Within MS1, VFeCoGa (#216) (-0.8% [001] uniaxial strain) is found to have a mean atomic volume of 11.5 A^3/atom.

AsNO (I212121) (on the lattice of PNO) was studied in LDA, where its electron band mass equals 0.38 m_0.

Within r²SCAN+D3(BJ), TeSe (#1) is found to have a mean atomic volume of 30.1 A^3/atom.

Within PBEsol, Ga8As3Sb5 (#156) is found to have a mean atomic volume of 26.4 A^3/atom.

MgAuSb (#216) (biaxially strained by -1% in the (001) plane) was studied in PET-OMAD-S (machine-learned potential), where its mean atomic volume equals 22.2 A^3/atom.

Experiment gives BaSe (Fm-3m) a volume of 35.94 Å³/atom (diffraction). BaSe (#194) was studied in LDA, where its mean atomic volume equals 33.9 A^3/atom.

Within EAM (force field), Ti2Fe7 (#69) (remark: without LO-TO splitting) is found to have a highest phonon wavenumber at q = 0 (without LO–TO splitting) of 447 cm⁻¹.

As measured, unstrained LaFeO3 (Pnma) has an ordered moment of 3.77 μB (powder, for Fe, time-of-flight neutron diffraction). Within LDA, rhombohedral LaFeO3 (#167) (+2% [11-20] uniaxial strain) is found to have a maximum local spin moment of 3.528 μ_B.

Ta6GeSb (#200) was studied in HSE06 (remark: doubtful: it includes the strain energy of another functional's geometry), where its E_f equals -0.23 eV/atom.

CaTiCl5 (#15) was studied in PBEsol+DMFT, where its maximum dynamically screened moment of a d shell in the paramagnetic state equals 1.000 μ_B and its maximum equal-time d-shell moment equals 1.394 μ_B.

Within r²SCAN, Mg2CoAl (#194) is found to have a ρ of 3.380 g/cm3, an average nearest-neighbor distance of 2.620 Å, a lattice constant a of 4.214 Å, a c-axis length of 8.596 Å and an average distance from the Co site to its 11 nearest neighbors of 2.726 Å.

Within LDA, LiNbRuSi (#216) is found to have a compression modulus of 202 GPa.

C14H10 (#4) (under 1 GPa pressure) was studied in N12-SX, where its calculated minimum direct energy gap equals 3.535 eV.

PbSnGePAs (#1) (in the CdSnGePAs lattice) was studied in r²SCAN+rVV10, where its N(E) within ~0.2 eV of EF equals 0.317 states/eV per atom.

TiPdAl (#194) was studied in PBEsol, where its compression modulus equals 151 GPa.

theta-Al2Cu (ε_biax = +2.4% in the (100) plane, all other strains zero) was studied in r²SCAN+D3(BJ), where its N(E) within ~0.2 eV of EF equals 0.327 states/eV per atom, its E_strain equals 13.21 meV/atom and its mean biaxial stress (tension positive) equals 5.892 GPa.